First-principles data

r2SCAN meta-GGA run on Ni2W in Immm, +2% biaxial strain in the (001) plane (remark: without LO-TO splitting) finished: highest phonon wavenumber at q = 0 (without LO–TO splitting) = 272 1/cm
vdW-DF2 run on AlHfIrRu in F-43m, +2% uniaxial strain along [111], other dimensions held (remark: without LO-TO splitting) finished: highest phonon wavenumber at q = 0 (without LO–TO splitting) = 237 1/cm
PET-MAD-S 1.6 (machine-learned potential) run on TlScCdF6 in P312 (remark: without LO-TO splitting) finished: highest phonon wavenumber at q = 0 (without LO–TO splitting) = 482 1/cm
PET-MAD-S 1.6 (machine-learned potential) run on Al3As5In2 in I-4m2 (remark: without LO-TO splitting) finished: highest phonon wavenumber at q = 0 (without LO–TO splitting) = 381 1/cm
r2SCAN meta-GGA run on Nb4Ru in I4/m (remark: without LO-TO splitting) finished: highest phonon wavenumber at q = 0 (without LO–TO splitting) = 254 1/cm
DFT (PBEsol) run on LiNbO3-type ZnGeO3 in R3c, -2% uniaxial strain along [11-20] (remark: without LO-TO splitting) finished: highest phonon wavenumber at q = 0 (without LO–TO splitting) = 725 1/cm
r2SCAN meta-GGA run on Al3AsPSb in P3m1 (remark: without LO-TO splitting) finished: highest phonon wavenumber at q = 0 (without LO–TO splitting) = 433 1/cm
BLYP run on infinite-layer SrCuO2 in P4/mmm (remark: without LO-TO splitting) finished: highest phonon wavenumber at q = 0 (without LO–TO splitting) = 456 1/cm; vs lab value: SrCuO2 (Cmcm): highest zone-centre phonon 580 cm⁻¹ (single crystal, polarized far-infrared reflectivity fit)
PET-MAD-S 1.6 (machine-learned potential) run on MoP4Ta2Ti in P3m1 (remark: without LO-TO splitting) finished: highest phonon wavenumber at q = 0 (without LO–TO splitting) = 409 1/cm
SevenNet-0 (machine-learned potential) run on Mo5Sc in C2/m, +0.75% biaxial strain in the (001) plane (remark: without LO-TO splitting) finished: highest phonon wavenumber at q = 0 (without LO–TO splitting) = 233 1/cm
DFT-LDA run on NiAs-type IrSn (remark: without LO-TO splitting) finished: highest phonon wavenumber at q = 0 (without LO–TO splitting) = 179 1/cm
rev-vdW-DF2 run on BiLi2ScTe4 in P2/m (remark: without LO-TO splitting) finished: highest phonon wavenumber at q = 0 (without LO–TO splitting) = 237 1/cm
DFT (PBEsol) run on B6V2W in P6/mmm (remark: without LO-TO splitting) finished: highest phonon wavenumber at q = 0 (without LO–TO splitting) = 992 1/cm
DFT (PBEsol) run on GaLa4Zn3 in R-3m (remark: without LO-TO splitting) finished: highest phonon wavenumber at q = 0 (without LO–TO splitting) = 129 1/cm
PBEsol+D3(BJ)-ATM run on GeO4Sr2 in I4/mmm (remark: without LO-TO splitting) finished: highest phonon wavenumber at q = 0 (without LO–TO splitting) = 633 1/cm
HSE06 hybrid DFT run on HfNiCu in I4mm (remark: without LO-TO splitting) finished: highest phonon wavenumber at q = 0 (without LO–TO splitting) = 217 1/cm
PET-OMat-S (machine-learned potential) run on CuGaNiRh in F-43m (remark: without LO-TO splitting) finished: highest phonon wavenumber at q = 0 (without LO–TO splitting) = 232 1/cm
DFT (PBEsol) run on SrCaYAgSe4 in P2/m, +1.6% biaxial strain in the (001) plane, other dimensions held (remark: without LO-TO splitting) finished: highest phonon wavenumber at q = 0 (without LO–TO splitting) = 220 1/cm
PET-OMAD-S (machine-learned potential) run on Ga2NSb in Cm (remark: without LO-TO splitting) finished: highest phonon wavenumber at q = 0 (without LO–TO splitting) = 609 1/cm
HSE06 hybrid DFT run on AlTi2 in P63/mmc (remark: without LO-TO splitting) finished: highest phonon wavenumber at q = 0 (without LO–TO splitting) = 369 1/cm
HSE06 hybrid DFT run on Au2Ge2Y in I4/mmm, at 3 GPa (remark: without LO-TO splitting) finished: highest phonon wavenumber at q = 0 (without LO–TO splitting) = 303 1/cm
optB88-vdW run on F3Ni in Pm-3m, on the lattice of TiF3 (remark: without LO-TO splitting) finished: highest phonon wavenumber at q = 0 (without LO–TO splitting) = 396 1/cm
DFT (PBEsol) run on Cs2La2SSe3 in P3m1 (remark: without LO-TO splitting) finished: highest phonon wavenumber at q = 0 (without LO–TO splitting) = 227 1/cm
DFT (PBEsol) run on La2Mg in Cmcm, +1% biaxial strain in the (001) plane (remark: without LO-TO splitting) finished: highest phonon wavenumber at q = 0 (without LO–TO splitting) = 192 1/cm
r2SCAN meta-GGA run on Cd2MgS3 in Immm, +4.5% shear strain between [010] and [001] (remark: without LO-TO splitting) finished: highest phonon wavenumber at q = 0 (without LO–TO splitting) = 263 1/cm
DFT (PBEsol) run on W3NbSi2C6 in P3m1 (remark: without LO-TO splitting) finished: highest phonon wavenumber at q = 0 (without LO–TO splitting) = 760 1/cm
DFT (PBEsol) run on Nb3Rh in Pm-3n (remark: without LO-TO splitting) finished: highest phonon wavenumber at q = 0 (without LO–TO splitting) = 285 1/cm
DFT (PBEsol) run on Al4As2PSb in I-4 (remark: without LO-TO splitting) finished: highest phonon wavenumber at q = 0 (without LO–TO splitting) = 390 1/cm
HSE06 hybrid DFT run on CdZr5 in Cmmm (remark: without LO-TO splitting) finished: highest phonon wavenumber at q = 0 (without LO–TO splitting) = 196 1/cm
r2SCAN meta-GGA run on C3GeSi4 in Pmm2, at 6 GPa (remark: without LO-TO splitting) finished: highest phonon wavenumber at q = 0 (without LO–TO splitting) = 834 1/cm
r2SCAN meta-GGA run on CdHg2SeTe2 in Cm (remark: without LO-TO splitting) finished: highest phonon wavenumber at q = 0 (without LO–TO splitting) = 174 1/cm
DFT (PBEsol) run on C3Sn2Ti in P63mc (remark: without LO-TO splitting) finished: highest phonon wavenumber at q = 0 (without LO–TO splitting) = 737 1/cm